r2SCAN+U gives InCrO3 (No. 148) (remark: the magnetic order is undecided) a largest atomic moment of 2.47 μB, a magnetisation of 0.62 T and a lead of parallel spins over the best other order of 0.5 meV per magnetic atom. Measurements on InCrO3 (Pnma) find an ordered moment of 2.5 μB (for Cr, at 1.5 K, by neutron diffraction, on a polycrystal).
r2SCAN+U predicts that NiCoOF3 (No. 8) has a largest atomic moment of 2.82 μB, a magnetisation of 0.00 T and a lead of parallel spins over the best other order of -64 meV per magnetic atom.
r2SCAN+rVV10 gives Li2MnZr2I12 (No. 162) (remark: the magnetic order is undecided) a largest atomic moment of 4.48 μB, a magnetisation of 0.00 T and a lead of parallel spins over the best other order of 0.0 meV per magnetic atom.
r2SCAN+rVV10 predicts that TlCrSn2S6 (No. 162) has a largest atomic moment of 2.72 μB, a magnetisation of 0.00 T and a lead of parallel spins over the best other order of -30 meV per magnetic atom.
DFT (r2SCAN) gives Ba2CuWO6 (No. 139) a largest atomic moment of 0.68 μB, a magnetisation of 0.00 T and a lead of parallel spins over the best other order of -33 meV per magnetic atom.
r2SCAN+rVV10 gives BaMg2NiH8 (P-3m1) a largest atomic moment of 0.40 μB, a magnetisation of 0.00 T, a size of the spin polarisation at Fermi level of 0.0 % and a lead of parallel spins over the best other order of -7 meV per magnetic atom.
r2SCAN+U predicts that Na2MnI2Br2 (No. 65) has a largest atomic moment of 4.59 μB, a magnetisation of 0.00 T and a lead of parallel spins over the best other order of -1 meV per magnetic atom.
r2SCAN+rVV10 predicts that Pb2CrS2Br2 (No. 139) has a largest atomic moment of 3.25 μB and a magnetisation of 0.00 T.